Calculated properties

Si3Bi4 (space group P-43m); SCAN (remark: doubtful: the gap is so narrow that the bands may be crossed or inverted); calculated band gap: 0.1 eV
FePt<sub>2</sub>Ni intermetallic (space group P4/mmm, tetragonal), -0.75% biaxial strain in the (001) plane; DFT-HSE06; calculated band gap: 0.0 eV
HfZr2VN4 (space group C2), no spin; DFT-HSE06; calculated band gap: 0.0 eV
CaCo<sub>2</sub>As<sub>2</sub> (calcium cobalt arsenide) (space group I4/mmm, tetragonal); HSE03; calculated band gap: 0.0 eV
Sc<sub>3</sub>Hf<sub>2</sub>TaCo<sub>6</sub> intermetallic (space group Cmmm, orthorhombic); DFT-HSE06; calculated band gap: 0.0 eV
K<sub>2</sub>BaSiSe<sub>4</sub> (space group I-42m, tetragonal); DFT (LDA); calculated band gap: 1.9 eV
InGeSb (space group R3m, rhombohedral); DFT-HSE06; calculated band gap: 0.0 eV
CHF<sub>3</sub> (space group P6<sub>3</sub>, hexagonal), at 3 GPa; DD-r²SCANH; calculated band gap: 16.2 eV
Zn4CuCaBaGe3 (space group #115); HSEsol; calculated band gap: 0.0 eV
TaNb<sub>2</sub>PO<sub>10</sub> (space group Cm, monoclinic), at 8 GPa; WC; calculated band gap: 2.3 eV
CaMnSb<sub>2</sub> (calcium manganese antimonide) (space group P4/nmm, tetragonal), +1.5% biaxial strain in the (001) plane; DFT-HSE06; calculated band gap: 0.0 eV
TaAu<sub>3</sub> intermetallic (space group Pmmn, orthorhombic); HISS; calculated band gap: 0.0 eV
TlNiGaF<sub>6</sub> (thallium nickel gallium fluoride) (space group P312, trigonal); DD-RSH-CAM; calculated band gap: 8.0 eV
W3CrO12 (space group Cm), at 5 GPa; DFT-r2SCAN; calculated band gap: 1.4 eV
cubic antiperovskite Ca3GeO (space group Pm-3m); B3LYP; calculated band gap: 1.0 eV; vs experiment: Ca3GeO (Imma): optical gap = 0.8 eV (from a Tauc plot for a direct gap, at room temperature, by diffuse reflectance, on a pressed powder)
Ga<sub>4</sub>Al<sub>3</sub>PAs<sub>6</sub> (space group R3m, rhombohedral), on the lattice of In4Al3PAs6; DFT-HSE06; calculated band gap: 0.9 eV
VTe2 (space group R3m), at 0.5 GPa; MS-B86bl; calculated band gap: 0.0 eV
Nb5Ni2 (space group I4/mmm); DFT-HSE06; calculated band gap: 0.0 eV
Cs<sub>3</sub>RbOI<sub>2</sub> (space group Immm, orthorhombic), +2% biaxial strain in the (001) plane; DFT-HSE06; calculated band gap: 2.0 eV
ScF3 (space group Pm-3m); GW (G₀W₀@LDA); calculated band gap: 11.2 eV
ordered Si<sub>0.2</sub>Ge<sub>0.8</sub> (space group R-3m, rhombohedral); DFT-HSE06; calculated band gap: 1.0 eV; vs experiment: Si0.2Ge0.8 (alloy, Fd-3m): band gap = 0.86 eV (single crystal)
As<sub>4</sub>Se<sub>2</sub>S<sub>3</sub> (space group C2/c, monoclinic); HSEsol; calculated band gap: 1.3 eV
Ca<sub>3</sub>W<sub>2</sub>N<sub>6</sub> (calcium tungsten nitride) (space group I4/mmm, tetragonal), +2% biaxial strain in the (001) plane; DFT-HSE06; calculated band gap: 0.0 eV
Ag<sub>5</sub>HCl<sub>4</sub> (space group I4/mmm, tetragonal), on the lattice of Na5HCl4; PBE0; calculated band gap: 2.3 eV
BaSeBr (space group Immm, orthorhombic); DD-r²SCANH; calculated band gap: 3.6 eV
Mo<sub>2</sub>FeTe<sub>4</sub> (molybdenum iron telluride) (space group P-1, triclinic); DFT-HSE06; calculated band gap: 0.6 eV
ordered Ta<sub>1.5</sub>Nb<sub>0.5</sub>Ru (space group Pm, monoclinic); DFT-HSE06; calculated band gap: 0.0 eV
SrZnSi (strontium zinc silicide) (space group Pnma, orthorhombic); DFT-r2SCAN; calculated band gap: 0.0 eV
Ti<sub>2</sub>Zr<sub>2</sub>O (titanium zirconium oxide) (space group P4/mmm, tetragonal), +1.6% biaxial strain in the (110) plane, other dimensions held; WC; calculated band gap: 0.0 eV
Rb<sub>2</sub>BaZn<sub>2</sub>S<sub>4</sub> (rubidium barium zinc sulfide) (space group P-1, triclinic), P-1 order with 50% unlike pairs; DFT-r2SCAN; calculated band gap: 2.4 eV
BaLaPd<sub>2</sub>P<sub>2</sub> (barium lanthanum palladium phosphide) (space group P-3m1, trigonal), -3.6% biaxial strain in the (0001) plane; DFT (LDA); calculated band gap: 0.0 eV
HgSnS (space group Cmcm), at 1.5 GPa; DFT-HSE06; calculated band gap: 0.0 eV